1. YLa5O9 (space group P3m1), neutral O-site vacancy (site 2 of 9), 45-atom cell: PBEsol mean outward shift of the defect site's first shell of neighbours 0.103 Å, largest shift of a host atom 0.117 Å
2. TiZrBa2O6 (space group Fm-3m): r2SCAN formation energy -3.6 eV per atom
3. Al7GaAs4Sb4 (space group Cm): PET-MAD-S 1.6 (machine-learned potential) bulk modulus 59 GPa
4. CoFe4 (space group C2/m), (100)-oriented surface, 10.5 Å film: r2SCAN (remark: doubtful) density of states within about 0.2 eV of the Fermi level 1.791 states/eV per atom
5. iron(III) oxide (space group R-3c), (10-11)-oriented surface, 7.8 Å film: PBEsol density of states within about 0.2 eV of the Fermi level 0.653 states/eV per atom, spin polarisation near the Fermi level -54.03 %, largest spin moment on one atom 2.589 μB
6. iridium ditelluride (space group C2/m), (001)-oriented surface, 8.8 Å film: PBE calculated band gap 0.0 eV [measured: bulk IrTe2 (C2/m): band gap = 0 eV (a metal, no gap)]
7. NbSiC2 (space group P3m1), P substituting for C (site 5 of 6), 1 in 18: PET-MAD-S 1.6 (machine-learned potential) substitution energy 0.2 eV
8. In2SiGeO7 (space group Cm): LDA density 5.502 g/cm³, mean distance to the nearest neighbour 1.753 Å, lattice constant b 8.692 Å, lattice constant c 4.816 Å, β of the conventional cell 101.7 °, mean distance from Si to its 4 nearest neighbours 1.636 Å
9. In8O11N (space group P1), far pair: r²SCANh+D4 (remark: doubtful: the cells may differ in a second way, such as a distortion that only some of them made, so their differences needn't come from the stated change) calculated widest gap near the Fermi level 1.649 eV, calculated gap between filled and empty levels 1.649 eV
10. Mg3SeTe2 (space group P63mc), (10-10) surface, 7.8 Å film: vdW-DF2 ionization potential 5.7 eV
11. GeSiO4 (space group Cmmm): r2SCAN formation energy -2.3 eV per atom
12. PbCs2GeCl6 (space group Fm-3m): SevenNet-0+D3(BJ) (machine-learned potential) elastic Debye temperature 166.2 K